Computed values

Task: estimate the HISS result for a (100)-oriented surface of In₂TeMoO₈ (Cmmm, No. 65) (slab thickness = 10.1 Å) (remark: doubtful: it includes the strain energy of another functional's geometry).
Answer: surface energy per unit area 1.79 J m-2

Q: What does HSE06 give for a N dopant on an O site (N_{O}) (4-fold site) in Li₂HfTeO₆ (R3, No. 146) (substituted fraction x = 1/24)?
A: The computed width of the largest electronic gap close to EF is 2.853 eV, the computed occupied-unoccupied gap is 2.853 eV, the total magnetization of the cell is 1 μ_B and the highest spin moment of any atom is 0.709 μ_B.
In experiments on undoped Li2HfTeO6 (R3), the band gap is 3.98 eV (powder).

Task: estimate the r2SCAN result for Li₂CdGe (Fm3̄m, No. 225).
Answer: computed VBM–CBM gap 0.00 eV

Task: estimate the r2SCAN result for a Cd dopant on a Sn site (Cd_{Sn}) in RuCuSn₄ (Fmmm, No. 69) (substituted fraction x = 1/16).
Answer: unit cell dimension a 9.287 Å, cell length b 9.370 Å, unit-cell parameter c 11.08 Å, average distance from the dopant site to its 13 nearest neighbors 3.152 Å and per-atom volume change ΔV/V0 -0.347 %

Q: What does B1WC give for a neutral O self-interstitial (Oᵢ) in Mg₄TiSiO₈ (C2/m, No. 12) (28-atom supercell)?
A: The computed width of the largest electronic gap close to EF is 4.600 eV and the computed occupied-unoccupied gap is 4.600 eV.

Task: estimate the HSE06 result for a Ta dopant on a Co site (Ta_{Co}) in Co₃Si (P6₃/mmc, No. 194) (substituted fraction x = 1/18).
Answer: substitution energy E_sub -0.81 eV

Q: What does HSE06 give for Co5Cu2Al7 (P4/mmm)?
A: The bulk modulus B0 is 172 GPa.

Task: estimate the HSE06 result for MgAlFe2Ni4C2 (I4/mmm) (remark: doubtful: a missing or small moment may come from starting with too little spin, or none).
Answer: isotropic shear modulus μ (Hill approximation) 116.9 GPa and E_Hill 298.7 GPa

Q: What does HSE06 give for a (010)-oriented surface of ordered Ga₀.₄Al₀.₆P₀.₈As₀.₂ (Imm2, No. 44) (slab thickness = 3.9 Å)?
A: The average nearest-neighbor distance ⟨dNN⟩ is 2.298 Å, the slab thickness d between the centres of the outermost atoms is 3.318 Å and the smallest interatomic separation is 2.280 Å.

Q: What does PET-MAD-S 1.6+D3(BJ) (machine-learned potential) give for ordered In₀.₅Ga₀.₅Se₀.₅Te₀.₅ (P3m1, No. 156)?
A: The C44 is 13.87 GPa and the Poisson's ratio (Hill) is 0.257.

Task: estimate the r²SCAN+rVV10 result for a (010)-oriented surface of Ge₂Sb₂SeTe₄ (Cm, No. 8) (slab thickness = 8.9 Å).
Answer: conduction band minimum below the vacuum level 4.62 eV

Q: What does rev-vdW-DF2 give for CrSb₃SeS₇ (R3m, No. 160)?
A: The atomic volume is 22.8 Å³ per atom.

Task: estimate the PET-MAD-S 1.6 (machine-learned potential) result for a neutral Se vacancy (V_{Se}) in Ag₂HgSe₂ (C2/m, No. 12) (35-atom supercell, elemental reference states).
Answer: formation energy E_f 1.66 eV

Q: What does HSE06 give for Ba₂SrV₂O₈ (R3̄m, No. 166)?
A: The ΔH_mix relative to Ba₃V₂O₈ (R3̄m) and Sr₃V₂O₈ (R3̄m) is 13.20 meV per atom.

Task: estimate the r²SCANh result for Na₂MnBr₂Cl₂ (Pmm2, No. 25).
Answer: net spin moment 0.71 μB/atom

Q: What does PET-OMat-S (machine-learned potential) give for a (100)-oriented surface of CoPt₂Ni (I4/mmm, No. 139) (slab thickness = 5.7 Å)?
A: The surface energy per unit area is 2.15 J m-2.

Q: What does HSE06 give for CaAl₂Po₄ (I422, No. 97)?
A: The computed VBM–CBM gap is 1.34 eV.

Task: estimate the PBEsol result for a (112̄0)-oriented surface of ordered ZrSb₀.₅As₀.₂₅P₀.₂₅ (P3̄m1, No. 164) (slab thickness = 3.8 Å).
Answer: vacuum work function 4.65 eV

Task: estimate the OFR2 result for a neutral N vacancy (V_{N}) (next to 4 W) in ordered TaW₁.₅Mo₀.₅N₃ (P3m1, No. 156) (48-atom supercell).
Answer: DOS within ~0.4 eV of EF 0.566 states/eV per atom

Task: estimate the PBEsol result for a Ga dopant on an Au site (Ga_{Au}) (4-fold site) in Ni₃Au₃Te₈ (R3̄m, No. 166) (substituted fraction x = 1/6).
Answer: substitution energy E_sub -0.11 eV

Q: What does PBEsol give for the (101) surface of LaIn6 (P4/nbm) (7.8 Å film)?
A: The computed VBM–CBM gap is 0.00 eV.

Task: estimate the vdW-DF2 result for a Na dopant on a Zn site (Na_{Zn}) in wurtzite ZnS (P6₃mc, No. 186) (substituted fraction x = 1/18).
Answer: computed width of the largest electronic gap close to EF 1.595 eV and computed occupied-unoccupied gap 0.000 eV
In the lab, undoped ZnS (2H, P63mc) shows a band gap of 3.91 eV (2 K, gap at Gamma).

Q: What does r2SCAN give for a Cd dopant on an Al site (Cd_{Al}) (site 1 of 3) in AgAl₅ (P4/mmm, No. 123) (substituted fraction x = 1/20)?
A: The DOS within ~0.4 eV of EF is 0.369 states/eV per atom.

Task: estimate the r2SCAN result for BaFeSi3 (I4mm) (remark: doubtful: it includes the strain energy of another functional's geometry).
Answer: ΔEf -0.03 eV/atom